Ba2SrRuO6 (R-3) | MACE-MPA-0 (machine-learned potential) (remark: not the ground state) | Hill-averaged shear modulus G_H: 14.92 GPa | VRH Young's modulus: 42.57 GPa | elastic modulus C11: 130.6 GPa | elastic modulus C12: 85.11 GPa | elastic modulus C13: 73.62 GPa | elastic modulus C33: 139.9 GPa
Mg2YAg (F-43m) | HSE | K_0: 51 GPa
ZrCu5P (P4/mmm), on the lattice of ZrIr5P | vdW-DF3-opt2 | electronic density of states near the Fermi level (within about 0.2 eV): 0.692 states/eV per atom
SrCuH3 (Cmc2_1) | GGA-PBEsol (remark: without LO-TO splitting) | highest optical phonon frequency at Γ: 1554 1/cm
cubic perovskite CaFeO3 (Pm-3m) | DFT-LDA | electronic density of states near the Fermi level (within about 0.2 eV): 0.241 states/eV per atom | spin polarization near the Fermi level: -35.43 % | largest on-site spin moment: 2.584 μ_B [expt.: CaFeO3 (Pnma): ordered moment 3.5 μB (for Fe, the larger of two Fe moments, in a spiral model, at 15 K, by neutron diffraction, on a powder)]
ZnWS4 (C2/c) | B1WC | calculated energy gap: 0.5 eV
YGaSi2 (P4/mmm), with the lattice vectors of YGaAl2 | GGA-PBEsol (remark: doubtful) | mean Fermi speed: 6.911 10⁵ m/s
ordered Na0.5K0.5In0.5Ga0.5F3 (F-43m), +4.5% [001]/[110] shear strain | PET-OMat-S+D3(BJ) (machine-learned potential) | lowest Γ-point phonon frequency excluding acoustic modes (imaginary reported as negative): -25.02 1/cm
ordered Cs0.2Rb0.2Li0.6Br (Cm) | PET-OMat-S+D3(BJ) (machine-learned potential) | average volume per atom: 29 Å^3/atom
Cs2MgI3Br (Immm) | evGW0@r2SCAN | calculated energy gap: 5.5 eV
CaAg2S2 (P-3m1) | revTPSS | average volume per atom: 21 Å^3/atom
orthorhombic CsPbBr3, -1.2% uniaxial strain parallel to [100] | r²SCAN | average volume per atom: 38 Å^3/atom [expt.: unstrained CsPbBr3 (Pnma): volume 39.66 Å³/atom (293 K, diffraction)]